DFT results

| formula | space group | system | theory | result | lab value |
|---|---|---|---|---|---|
| monoclinic CaSeO3 | P2_1/c | under biaxial strain of +1.5% in the (010) plane, other dimensions fixed | HSE06 hybrid DFT | calculated band-gap energy 5.77 eV | - |
| Cd2CuC10N4O8H14Cl4 | P-1 | - | BEEF-vdW | cell volume per atom 13.4 Å3/atom | volume 12.39 Å³/atom (190 K, diffraction) |
| HgMnBr6 | C2/m | - | DFT-LDA | magnetization M 0.38 μ_B/atom | - |
| orthorhombic BaNiGe2 | Cmcm | - | HSE06 hybrid DFT | E_form -0.44 eV/atom | - |